CuBa₃Ge₅ [P31m, No. 157]; r2SCAN+rVV10; volumetric mass density 5.83 g cm⁻³; cohesive energy Ec 4.06 eV per atom; electronic DOS g(EF) 0.34 per eV per atom
VFe₃O₆ [C2/m, No. 12]; r2SCAN+U; net magnetization 0.15 μB/atom
SnAgF₆ [P1̄, No. 2]; GGA-PBE; max. atomic moment 0.56 Bohr magnetons; μ_0M_s 0.00 T; ferromagnetic stabilization energy relative to the lowest competing magnetic order -4 meV per magnetic atom
Tb₂O₂S [P3̄m1, No. 164]; r2SCAN+rVV10; volumetric mass density 7.68 g cm⁻³; formation energy ΔEcp relative to the most competing phases -122 meV per atom; vs experimental value: density = 7.66 g/cm³ (hexagonal)
Ce2FeRu3 [R-3m]; GGA-PBEsol; log₁₀ T_Kondo (in K) 4.0; empty-shell (4f⁰) fraction of cerium in the Kondo model 42 %; average mixing strength of the 4f states from the Fermi energy down to 3 eV below it 302 meV
Ag₂BaSiS₄ [I4̄2m, No. 121]; HSE; calculated smallest direct band-gap energy Eg,dir 2.50 eV; vs experimental value: smallest direct gap = 2.7 eV (powder, diffuse reflectance)
BaP₂F₁₂ [P1̄, No. 2]; rev-vdW-DF2; E_form -2.97 eV per atom
Li₂HF₃ [P6̄m2, No. 187]; GGA-PBE; net magnetization 0.00 μB/atom
cubic FeBaO₃ [Pm3̄m, No. 221]; r2SCAN+U+rVV10; calculated VBM–CBM gap 0.00 eV
Cu2ZnSiTe4 [I-42m]; HSE06 with spin-orbit coupling; HSE06 single-axis weight of the spin polarisation at the bottom of the conduction band 53 %; HSE06 overall share of conduction-band-edge spins along a single axis 50 %; valence-band-edge valley splitting calculated with HSE06 0.000 meV; difference between the minimum direct gap and the fundamental gap (HSE06+SOC) 0.13 eV
MoAgO₂F₄ [P1, No. 1]; r2SCAN+U; volume per atom 14.6 Å3/atom
BaS₂O₇ [P1, No. 1]; HSE; net magnetization 0.00 μB/atom